Simulation summary

compound, symmetry, system, experimental value, functional, remark, result
trigonal O2 Ti1, P3221, -, O2 Ti1 (phase not stated): formation enthalpy -909 kJ/mol (298 K), SevenNet-l3i5+D3(BJ) (machine-learned potential), -, heat of formation -2.93 eV atom⁻¹
orthorhombic La1 Na1 O6 Zr2, Imm2, (001) plane strained biaxially by +2.4%, -, PBEsol, -, maximum first-shell La–neighbour separation r_max 2.454 Å; relative change in the (001) interplanar spacing -1.823 %
rhombohedral ordered CdS0.5Se0.5, R3m, (0001) plane strained biaxially by +1%, -, PET-OMAD-S (machine-learned potential), -, strain energy Es 1.441 meV atom⁻¹; mean biaxial stress (tension positive) 0.876 GPa
orthorhombic Ge2 N2 O1, Cmc21, -, -, PBEsol, -, harmonic average of the effective mass of holes over crystal directions 1.469 m_e
MgZn2O3, C2/m, -1.5% biaxial strain in the (001) plane, -, MACE-MPA-0 (machine-learned potential), -, strain energy Es 4.805 meV atom⁻¹; mean biaxial stress (tension positive) -5.219 GPa
HgZnS2, P3m1, on the lattice of HgZnSe2, -, PBEsol, -, wavenumber of the lowest-lying optical phonon at the Brillouin zone centre (negative if imaginary) 44.38 1/cm
rhombohedral Ba1 Fe2 O6 Ti1, R3, -, -, PBE, doubtful: it includes the strain energy of another functional's geometry, heat of formation -2.06 eV atom⁻¹
cubic Fe3 Li1, Pm-3m, -, -, PBEsol, -, heat of formation 0.27 eV atom⁻¹
orthorhombic Sb2 Se3, Pnma, +1% [010] uniaxial strain, -, PBE+D3(BJ), -, maximum first-shell Se–neighbour separation r_max 2.797 Å; avg. transverse strain εT -0.337 %
tetragonal Co1 Ge1 Pt1 Si1, P4mm, -, -, PET-OMat-S (machine-learned potential), without LO-TO splitting, highest Γ-point phonon frequency 370 1/cm
cubic In2 O1, Pn-3m, -, -, PET-MAD-S 1.6 (machine-learned potential), without LO-TO splitting, highest Γ-point phonon frequency 374 1/cm
Li6MgO4, P63mc, -, -, MACE-MPA-0 (machine-learned potential), without LO-TO splitting, highest Γ-point phonon frequency 678 1/cm
zinc-blende GaAs, -, -, highest zone-centre phonon 268.2 cm⁻¹ (far-infrared ellipsometry), LDA, without LO-TO splitting, highest Γ-point phonon frequency 272 1/cm
monoclinic B2 C2 Ni1 Sc3, C2/m, -, -, PBE, -, largest local spin magnetic moment μ_spin 0.000 μ_B
B2 NiAl, Pm-3m, +3.6% uniaxial strain along [001], -, PBE, -, D(E) averaged from about 0.2 eV below to about 0.2 eV above EF 0.434 states/eV per atom; average Fermi velocity 6.771 10⁵ m/s; uniaxial stress σ (positive in tension) 3.316 GPa
FeHg13, C2/m, -, -, PBE, -, D(E) averaged from about 0.4 eV below to about 0.4 eV above EF 0.398 states/eV per atom; spin polarization ratio near the Fermi energy -33.00 %; largest local spin magnetic moment μ_spin 2.654 μ_B
monoclinic ordered W0.25Mo0.75N, P2/m, -, -, PBEsol, -, "D(E) averaged from about 0.2 eV below to about 0.2 eV above EF 0.446 states/eV per atom; polycrystalline shear modulus in the Voigt-Reuss-Hill approximation 251.4 GPa; Young's modulus E in the Hill approximation 620.7 GPa; Voigt-Reuss-Hill Poisson ratio ν_VRH 0.234; speed of sound (longitudinal, polycrystalline) 8.061 km s⁻¹; transverse sound velocity vt of the polycrystalline aggregate 4.747 km s⁻¹"
monoclinic H2 K2 O1 S1, Pm, -, -, PBE, doubtful, harmonic average of the effective mass of holes over crystal directions 2.598 m_e
cubic Fe2 Ni1, Fd-3m, -, -, r2SCAN, doubtful: it includes the strain energy of another functional's geometry, heat of formation 0.24 eV atom⁻¹
monoclinic Ge1 In2 O7 Si1, Cm, -, -, PBEsol, -, shortest In–neighbor distance in the first coordination shell 2.094 Å; maximum first-shell In–neighbour separation r_max 2.248 Å
L12 PdAu3, Pm-3m, +3% uniaxial strain along [001], -, EAM (force field), without LO-TO splitting, highest Γ-point phonon frequency 146 1/cm
trigonal C6 Si3 Ta2 V1, P3m1, -, -, AM05, -, D(E) averaged from about 0.4 eV below to about 0.4 eV above EF 0.399 states/eV per atom
rhombohedral In1 N5 Sc3 Y1, R3m, -, -, PBEsol, -, V/N 12.0 Å³ per atom
trigonal Ge7 Si1 Sn4, P3m1, "+1.5% shear, axes [0001] and [11-20]", -, PBEsol, -, strain energy Es 0.526 meV atom⁻¹; shear stress component 0.430 GPa
tetragonal O5 Ta1 V1, I4mm, -, O5 Ta1 V1 (Pnma): volume 16.19 Å³/atom (diffraction), PET-MAD-S 1.6 (machine-learned potential), -, V/N 16.9 Å³ per atom
tetragonal Hf2 Rh1, I4/mcm, (100) plane strained biaxially by +1%, -, PBEsol, -, D(E) averaged from about 0.2 eV below to about 0.2 eV above EF 1.260 states/eV per atom; strain energy Es 0.063 meV atom⁻¹; mean biaxial stress (tension positive) 0.462 GPa
rhombohedral ordered In0.8Al0.2As0.2Sb0.8, R-3m, -, -, PET-OMAD-S (machine-learned potential), without LO-TO splitting, highest Γ-point phonon frequency 178 1/cm
rhombohedral C5 Hf1 Ti3 W1, R3m, +1% [0001] uniaxial strain, -, PET-OMAD-S (machine-learned potential), -, V/N 10.4 Å³ per atom
monoclinic Hf1 Se4 V1, Pc, (001) plane strained biaxially by +0.75%, -, PBEsol, -, V/N 21.6 Å³ per atom
cubic Co1 Ir1 Mo6, Pm-3, (111) plane strained biaxially by -0.75%, -, PET-OMat-S (machine-learned potential), -, strain energy Es 1.769 meV atom⁻¹; mean biaxial stress (tension positive) -2.555 GPa
monoclinic N4 Ti2 V1 Zr1, P2/m, (010) plane strained biaxially by +2%, -, WC, -, net spin moment 0.09 Bohr magnetons per atom
ThTi2O6, C2/m, +2% uniaxial strain along [001], unstrained ThTi2O6 (C2/m): volume 12.86 Å³/atom (diffraction), SevenNet-l3i5 (machine-learned potential), -, V/N 13.3 Å³ per atom